compound & space group & case & theory & result & measured \\
\hline
covellite CuS & P63/mmc & - & PBE & ΔHf -0.2 eV per atom & formation enthalpy -53.1 kJ/mol (298 K) \\
tetragonal BiOI & P4/nmm & Ge substituting for Bi, 1 in 8 & rev-vdW-DF2 & theoretical widest band gap in the vicinity of the Fermi level 0.860 eV; theoretical E_LUMO − E_HOMO 0.258 eV & undoped BiOI (tetragonal, P4/nmm): band gap 1.9 eV (powder, UV-vis diffuse reflectance) \\
fluorite-type PtAl2 & - & (111) surface, 10.2 Å film & PBE & electronic DOS in a window of about ±0.2 eV centered on the Fermi energy 0.385 states/eV per atom & - \\
Ga3Al2As5 & R3m & (11-20) surface, 6.1 Å film & PBE & mean NN distance 2.472 Å; film thickness t from the outermost nuclear positions 4.555 Å; minimum interatomic distance 2.447 Å & - \\